formula & space group & theory & calculated band gap [eV] & measured \\
\hline
Zr3GeO8 & I-42m, #121 & r2SCANh & 5.52 & - \\
La4Ni3Rh & Pmm2, #25 & r2SCAN meta-GGA & 0.00 & - \\
Ba3Si6O12N2 & P-3 & HSE06 hybrid DFT & 6.40 & optical gap = 5.25 eV (powder, Tauc plot with exponent 1/2, diffuse reflectance) \\
RbCu2Br3 & Cmcm & DD-r2SCANH with spin-orbit coupling & 4.61 & - \\
CdSO4 & F-43m & HSE06 hybrid DFT & 5.35 & - \\
chalcopyrite cadmium germanium phosphide & I-42d, #122 & GW (G0W0@r2SCAN) & 1.65 & band gap = 1.72 eV \\
chalcopyrite copper aluminum diselenide & - & HSE06 hybrid DFT & 2.33 & band gap = 2.67 eV (chalcopyrite, 298 K) \\
CuAl3P2Se2 & P-4m2 & HSE06 hybrid DFT & 1.90 & - \\
TiSn7O16 & Immm, #71 & HSE06 hybrid DFT & 3.39 & - \\
AgMg2AlSe4 & Pmn2_1, #31 & r2SCAN meta-GGA & 2.57 & - \\
rhombohedral Bi2Te3 & R-3m & HSE06 hybrid DFT & 0.86 & band gap = 0.14 eV (298 K, indirect) \\
Rb2SnTe4 & P21/c & HSEsol & 1.83 & - \\
C2H6SeSCl2 & Cm, #8 & HSE06 hybrid DFT & 2.96 & - \\
Ca3PBr3 & Pm-3m & HSE06 hybrid DFT & 2.53 & - \\
Ba6Sc2Ga4O15 & P2/c, #13 & HSE06 hybrid DFT & 5.14 & - \\
ordered In0.75Al0.25N & Cm, #8 & HSE06 hybrid DFT & 1.47 & - \\